Within PET-MAD-S 1.6 (machine-learned potential), Ba$_{4}$PbTi$_{5}$O$_{15}$ (P4/mmm) (biaxial ε$_{∥}$ = +0.75%, (001) plane) is found to have an energy relative to the unstrained cell of 1.432 meV/atom and a mean in-plane stress, positive in tension of 2.392 GPa. NiCuSnBi (Pmm2) was studied in PET-OMat-S (machine-learned potential), where its lowest optical phonon at the zone centre (negative if imaginary) equals 50.52 cm⁻¹. Within PBE, cubic perovskite CsHgF$_{3}$ (Pm$\bar{3}$m) is found to have a lowest optical phonon at the zone centre (negative if imaginary) of 56.17 cm⁻¹, a mean electronic relative permittivity of 3.219, a long-wavelength refractive index (mean over directions) of 1.794 and a birefringence (extraordinary less ordinary index) of 0.000. Within PBE, Zr2NiSi4 (Cmcm) is found to have a largest spin moment on one atom of 0.000 μB. Within PBE, L10 NiFe (P4/mmm) is found to have a volume of 11.3 Å³/atom. In the lab, it shows a volume of 11.49 Å³/atom (diffraction). K$_{2}$Fe$_{2}$Zn$_{4}$O$_{7}$ (P4$_{2}$/mnm) was studied in PBE+U, where its volume equals 13.7 Å³/atom. Within PBEsol, Sr$_{2}$HfSnO$_{6}$ (P4/m) is found to have a formation energy of -2.93 eV/atom. Sn4C3Ge (Amm2) was studied in PET-OMAD-S (machine-learned potential), where its elastic Debye temperature equals 352.4 K. modified-fluorite RuO$_{2}$ was studied in PBEsol, where its formation energy equals -1.07 eV/atom. As measured, RuO2 (P42/mnm) has a formation enthalpy of -72.8 kcal/mol (298 K). CdZnO$_{2}$ (Cmmm) was studied in PBE, where its volume equals 15.3 Å³/atom. Within PBEsol, a nanosheet of TiSn$_{2}$S$_{6}$ is found to have an ionization potential of 6.35 eV. Within PBE+D3(BJ), Cu$_{2}$InGaS$_{4}$ (I$\bar{4}$) is found to have a hole mass (harmonic mean over directions) of 0.252 m_e. LiF (Fm-3m) (+1% uniaxial strain along [001]) was studied in PBEsol, where its volume equals 8.0 Å³/atom. Experimentally, unstrained LiF (Fm-3m) has a volume of 8.17 Å³/atom (diffraction). Within PET-MAD-S 1.6 (machine-learned potential), Ge7Si3 (R3m) (+1.5% biaxial strain in the (0001) plane) is found to have an energy relative to the unstrained cell of 4.707 meV/atom and a mean in-plane stress, positive in tension of 2.252 GPa. rock-salt YN (Fm-3m) was studied in r2SCAN, where its lattice constant a equals 4.896 Å, its density equals 5.824 g/cm³ and its mean distance to the nearest neighbour equals 2.448 Å. Measurements on it find a = 4.894 Å (powder) and a density of 5.9 g/cm³ (cubic, theoretical density). Within PBE, CdNiGe$_{2}$O$_{4}$ (Cm) (keeping the CdSnGe$_{2}$O$_{4}$ lattice) is found to have a magnetic moment of 0.25 μB/atom. ZrHfO$_{4}$ (I$\bar{4}$m2) was studied in MACE-MPA-0 (machine-learned potential), where its volume equals 14.6 Å³/atom. Within PBE, fcc Ca (Fm$\bar{3}$m) is found to have a density of 1.574 g/cm³, a mean distance to the nearest neighbour of 3.910 Å, a lattice constant a of 5.530 Å and a mean distance from the Ca site to its 12 nearest neighbours of 3.910 Å. In the lab, it shows a density of 1.54 g/cm³ (given as relative density) and a = 5.588 Å (ccp, 298 K, average of several determinations). Within PBE, Cs2Cd2Cl3I3 (P-4m2) (on the lattice of Cs2Pb2Cl3I3) (remark: doubtful: the gap is so narrow that the bands may be crossed or inverted) is found to have a calculated smallest direct gap of 0.222 eV. Within rev-vdW-DF2, Ge$_{2}$Sc$_{2}$S$_{5}$ (P$\bar{3}$m1) (keeping the Ge$_{2}$Ga$_{2}$S$_{5}$ lattice) is found to have a mean distance to the nearest neighbour of 2.560 Å and a mean distance from the Sc site to its 3 nearest neighbours of 2.452 Å. Within PBEsol+SOC, a nanosheet of ZrTaS$_{2}$Te$_{2}$ is found to have a density of states within about 0.2 eV of the Fermi level of 0.572 states/eV per atom. Within PBEsol, theta-Al$_{2}$O$_{3}$ (at 7.5 gigapascals) is found to have an electron effective mass of 0.38 m_e. Within PBE+D3(BJ), AuBiO2 (P4mm) (on the lattice of AgBiO2) (remark: doubtful) is found to have a mean distance from the Au site to its 4 nearest neighbours of 2.315 Å. ZnI$_{2}$O$_{6}$ (P2$_{1}$) (biaxial ε$_{∥}$ = +0.75%, (001) plane) was studied in PET-MAD-S 1.6 (machine-learned potential), where its energy relative to the unstrained cell equals 0.326 meV/atom and its mean in-plane stress, positive in tension equals 0.467 GPa.